Calculated properties

HSE06 run on Rb2NaMoCl6 [Fm-3m] finished: highest magnetic moment on any atom = 2.07 μB, Js = 0.00 T, lowest energy among non-FM spin configurations, referenced to FM = -3 meV per magnetic atom
r2SCAN+rVV10 run on MnAl3 [I4/mmm] finished: highest magnetic moment on any atom = 2.85 μB, Js = 0.00 T, abs((N_↑ − N_↓)/(N_↑ + N_↓)) at EF = 0.00 %, lowest energy among non-FM spin configurations, referenced to FM = -35 meV per magnetic atom
OFR2 run on antiperovskite Fe3GaC finished: highest magnetic moment on any atom = 1.58 μB, Js = 0.00 T, abs((N_↑ − N_↓)/(N_↑ + N_↓)) at EF = 0.00 %, lowest energy among non-FM spin configurations, referenced to FM = -8 meV per magnetic atom
r2SCAN run on wurtz-stannite Cu2MnSiS4 finished: highest magnetic moment on any atom = 4.17 μB, Js = 0.00 T, lowest energy among non-FM spin configurations, referenced to FM = -6 meV per magnetic atom; vs experiment: ordered moment 4.1 μB (for Mn, 2 K, neutron powder diffraction)
r2SCAN+U run on LiV(HPO4)(PO4) [Pc] (remark: the magnetic order is undecided) finished: highest magnetic moment on any atom = 0.79 μB, Js = 0.09 T, lowest energy among non-FM spin configurations, referenced to FM = 0.0 meV per magnetic atom
r2SCAN run on Mn5B6 [Cmmm] finished: highest magnetic moment on any atom = 2.43 μB, Js = 1.46 T, abs((N_↑ − N_↓)/(N_↑ + N_↓)) at EF = 23 %, lowest energy among non-FM spin configurations, referenced to FM = 8 meV per magnetic atom
r2SCAN+U run on La2AlVO6 [P21/c] finished: highest magnetic moment on any atom = 1.48 μB, Js = 0.00 T, lowest energy among non-FM spin configurations, referenced to FM = -5 meV per magnetic atom
r2SCAN run on DyYFe4 [F-43m] (remark: 4f moments left out) finished: highest magnetic moment on any atom = 2.56 μB, Js = 0.89 T, abs((N_↑ − N_↓)/(N_↑ + N_↓)) at EF = 75 %, lowest energy among non-FM spin configurations, referenced to FM = 77 meV per magnetic atom
r2SCAN+U run on infinite-layer SrFeO2 [P4/mmm] finished: highest magnetic moment on any atom = 3.38 μB, Js = 0.00 T, lowest energy among non-FM spin configurations, referenced to FM = -130 meV per magnetic atom; vs experiment: ordered moment 3.6 μB (for Fe, 10 K, neutron powder diffraction)
HSE06 run on MgFe2PdO6 [R3] finished: highest magnetic moment on any atom = 4.00 μB, Js = 0.00 T, lowest energy among non-FM spin configurations, referenced to FM = -78 meV per magnetic atom
r2SCAN run on spinel cobalt ferrite [Fd-3m] finished: highest magnetic moment on any atom = 3.86 μB, Js = 1.08 T, abs((N_↑ − N_↓)/(N_↑ + N_↓)) at EF = 10 %, lowest energy among non-FM spin configurations, referenced to FM = -145 meV per magnetic atom; vs experiment: saturation magnetisation 0.534 T (spinel, 298 K)
r2SCAN run on MnNi3Ga [I4/m] finished: highest magnetic moment on any atom = 3.53 μB, Js = 0.93 T, abs((N_↑ − N_↓)/(N_↑ + N_↓)) at EF = 17 %, lowest energy among non-FM spin configurations, referenced to FM = 56.1 meV per magnetic atom
r2SCAN run on CALGO [Aem2] finished: highest magnetic moment on any atom = 6.85 μB, Js = 0.00 T, lowest energy among non-FM spin configurations, referenced to FM = -1.1 meV per magnetic atom
r2SCAN run on defect chalcopyrite manganese thiogallate finished: highest magnetic moment on any atom = 4.21 μB, Js = 0.00 T, lowest energy among non-FM spin configurations, referenced to FM = -7 meV per magnetic atom
r2SCAN+U run on BaMo4(PO4)6 [P1] finished: highest magnetic moment on any atom = 1.12 μB, Js = 0.19 T, lowest energy among non-FM spin configurations, referenced to FM = 1 meV per magnetic atom
r2SCAN+U run on NaMnAsO4 [Pnma] finished: highest magnetic moment on any atom = 4.22 μB, Js = 0.00 T, lowest energy among non-FM spin configurations, referenced to FM = -13 meV per magnetic atom
r2SCAN run on VMn2B4 [Immm] finished: highest magnetic moment on any atom = 2.28 μB, Js = 0.93 T, abs((N_↑ − N_↓)/(N_↑ + N_↓)) at EF = 20 %, lowest energy among non-FM spin configurations, referenced to FM = 60 meV per magnetic atom
r2SCAN run on Bi5Fe2O12 [C2/m] finished: highest magnetic moment on any atom = 3.42 μB, Js = 0.00 T, abs((N_↑ − N_↓)/(N_↑ + N_↓)) at EF = 0.00 %, lowest energy among non-FM spin configurations, referenced to FM = -15 meV per magnetic atom
r2SCAN+rVV10 run on MnFeGa2 [P4/mmm] finished: highest magnetic moment on any atom = 3.31 μB, Js = 0.00 T, abs((N_↑ − N_↓)/(N_↑ + N_↓)) at EF = 0.00 %, lowest energy among non-FM spin configurations, referenced to FM = -89 meV per magnetic atom
r2SCAN run on V2FeB2 [P4/mbm] finished: highest magnetic moment on any atom = 2.11 μB, Js = 0.00 T, abs((N_↑ − N_↓)/(N_↑ + N_↓)) at EF = 0.00 %, lowest energy among non-FM spin configurations, referenced to FM = -44 meV per magnetic atom
r2SCAN run on V5Ge2B [I4/mcm] finished: highest magnetic moment on any atom = 0.38 μB, Js = 0.00 T, abs((N_↑ − N_↓)/(N_↑ + N_↓)) at EF = 0.00 %, lowest energy among non-FM spin configurations, referenced to FM = -6 meV per magnetic atom
r2SCAN run on Ti5Al3C [P6_3/mcm] finished: highest magnetic moment on any atom = 0.55 μB, Js = 0.00 T, abs((N_↑ − N_↓)/(N_↑ + N_↓)) at EF = 0.00 %, lowest energy among non-FM spin configurations, referenced to FM = -16 meV per magnetic atom
r2SCAN+U run on Ca2CoTaO6 [P2_1/m] finished: highest magnetic moment on any atom = 2.98 μB, Js = 0.00 T, lowest energy among non-FM spin configurations, referenced to FM = -143 meV per magnetic atom
revTPSS run on Co21Ga2B6 [Fm-3m] (remark: the magnetic order is undecided) finished: highest magnetic moment on any atom = 1.80 μB, Js = 0.91 T, abs((N_↑ − N_↓)/(N_↑ + N_↓)) at EF = 58 %
r2SCAN run on Ce6VO12 [R-3] finished: highest magnetic moment on any atom = 1.54 μB, Js = 0.21 T, lowest energy among non-FM spin configurations, referenced to FM = 78 meV per magnetic atom
r2SCAN+U run on Ni4TiGeO8 [Immm] finished: highest magnetic moment on any atom = 1.67 μB, Js = 0.00 T, lowest energy among non-FM spin configurations, referenced to FM = -91 meV per magnetic atom
r2SCAN+rVV10 run on Cr2VTe4 [C2/m] finished: highest magnetic moment on any atom = 3.31 μB, Js = 0.61 T, abs((N_↑ − N_↓)/(N_↑ + N_↓)) at EF = 98 %, lowest energy among non-FM spin configurations, referenced to FM = 12 meV per magnetic atom
HSE06 run on Sr5Nb5O17 [Pnnm] finished: highest magnetic moment on any atom = 0.12 μB, Js = 0.00 T
r2SCAN run on Gd3BiO3 [C2/m] finished: highest magnetic moment on any atom = 6.86 μB, Js = 0.00 T, lowest energy among non-FM spin configurations, referenced to FM = -9 meV per magnetic atom
r2SCAN+U run on TlCuF6 [R-3] finished: highest magnetic moment on any atom = 1.23 μB, Js = 0.00 T, lowest energy among non-FM spin configurations, referenced to FM = -4 meV per magnetic atom
r2SCAN run on dicobalt boride [I4/mcm] finished: highest magnetic moment on any atom = 1.43 μB, abs((N_↑ − N_↓)/(N_↑ + N_↓)) at EF = 46 %, lowest energy among non-FM spin configurations, referenced to FM = 46 meV per magnetic atom; vs experiment: ordered moment 0.8 μB (tetragonal CuAl2-type, for Co)
r2SCAN run on Zr2PtAl3 [P6_3/mmc] (remark: the magnetic order is undecided) finished: highest magnetic moment on any atom = 0.30 μB, Js = 0.00 T, abs((N_↑ − N_↓)/(N_↑ + N_↓)) at EF = 0.00 %, lowest energy among non-FM spin configurations, referenced to FM = -4 meV per magnetic atom